crystal	space group	system	theory	remark	result	experiment
LaCrAs2	R-3m	(11-20) surface, 4.0 Å film	r²SCAN+rVV10	-	net magnetization 0.75 Bohr magnetons per atom	-
In₃Al₂NP₄(010)	Cm	thickness t = 7.8 Å	PBEsol	-	electron affinity (EA) 4.05 eV	-
ScCoC₂	P4/nmm	-	r2SCAN	-	atomic volume 10.0 Å^3/atom	-
CoC6N6H8O2	C2/m	neutral H vacancy (site 2 of 3), 46-atom cell	HSE06	doubtful	computed widest DOS gap near the Fermi level E_F 2.225 eV	-
LaO	-	(110)-oriented film, approximately 10 Å thick, with Er on the outermost La sites	r2SCAN	-	vacuum work function 2.73 eV	-
Sr₂LaO₃	C2/m	-	r2SCAN	-	average DOS within approximately ±0.4 eV of the Fermi level 0.263 states/eV per atom	-
CoPt3	Pmmm	Zn substituting for Pt (next to 4 Co and 8 Pt), 4.17% Zn	r2SCAN	-	average DOS within approximately ±0.4 eV of the Fermi level 0.914 states/eV per atom; spin polarization around the Fermi energy -25.79 %; total spin magnetic moment of the cell 23.94 μ_B; largest on-site spin moment 2.233 μ_B	-
Cu3Au-type PdCu₃	-	Sc(Pd) defect, substituted fraction x = 1/8	HSE06	-	average DOS within approximately ±0.4 eV of the Fermi level 0.250 states/eV per atom	-
CsRb₃Cu₂As₂	Pm	V(Rb)⁰ defect (next to 4 As, 2 Cs, 4 Cu and 5 Rb), periodic cell with 32 atoms	N12	doubtful: the moment doesn't fit the electron count, so bands are partly filled on this k-mesh	total spin magnetic moment of the cell 0.893 μ_B; largest on-site spin moment 0.055 μ_B	-
CaIr2In7	I4/mmm	-	MACE-MPA-0 (machine-learned potential)	-	lowest zone-center optical phonon frequency (negative if imaginary) 43.11 cm⁻¹	-
Al3GaN4	P3m1	-	HSE06	-	computed widest DOS gap near the Fermi level E_F 4.746 eV; computed energy gap between occupied and unoccupied states 4.746 eV	Al0.75Ga0.25N (alloy, wurtzite, P63mc): band gap = 5.25 eV (film, 300 K, deep-UV photoluminescence)
SnSi₄	I4̄m2	-	HSE06	-	computed widest DOS gap near the Fermi level E_F 0.574 eV; computed energy gap between occupied and unoccupied states 0.574 eV	-
CdHg₂Zn₂Se₅(010)	Imm2	thickness t = 8.3 Å	HSE06	-	ionization energy 5.93 eV	-
V₃Mo₂(112̄0)	R3̄m	thickness t = 8.5 Å	HSE06	-	vacuum work function 4.71 eV	-
In2SSe2	-	sheet	HSE06	-	lattice parameter a 3.989 Å; lattice parameter b 6.871 Å; thickness d from the bottommost to the topmost atom 7.778 Å	-
Mn₂CoSn(110)	F4̄3m	thickness t = 4.2 Å	HSE06	-	average DOS within approximately ±0.2 eV of the Fermi level 0.332 states/eV per atom; spin polarization around the Fermi energy -43.51 %; largest on-site spin moment 4.182 μ_B	-
Ta2VC2Si	I4mm	neutral Ta vacancy (5-fold site), 30-atom cell, from the pure elements	r²SCAN+SOC	-	defect formation enthalpy ΔH_f 4.62 eV	-
Na2Li4W3O12	P-1	-	PBEsol	-	static dielectric constant 5.1	-
Hf₆RhSn₂	P6̄2m	Sc(Hf) defect (13-fold site), substituted fraction x = 1/18	N12	-	average DOS within approximately ±0.4 eV of the Fermi level 0.835 states/eV per atom	-
FeBi2HfO6	P21/c	Sn substituting for Bi, 1 in 8	r²SCAN+rVV10	-	total spin magnetic moment of the cell 17 μ_B; largest on-site spin moment 3.752 μ_B	-
thortveitite (Sc₂Si₂O₇)	-	vanadium-on-Si substitution, substituted fraction x = 1/8	LDA	doubtful: it includes the strain energy of another functional's geometry	substitutional energy 1.99 eV	-
Ta₂CS₂	-	two-dimensional structure	rev-vdW-DF2	-	vacuum work function 5.54 eV	-
LaYBi	I4/mmm	-	PBEsol	-	C33 126.6 GPa; C44 32.90 GPa; ν (Hill average) 0.239; longitudinal sound velocity v_l (polycrystalline) 3.584 km s⁻¹; aggregate shear-wave velocity V_S 2.099 km s⁻¹; Debye temperature Θ_D from the average sound velocity 223.8 K	-
Ti₃Ir₂NiInAl₂(010)	Amm2	thickness t = 12.5 Å	r2SCAN	-	surface formation energy 2.77 J m⁻²	-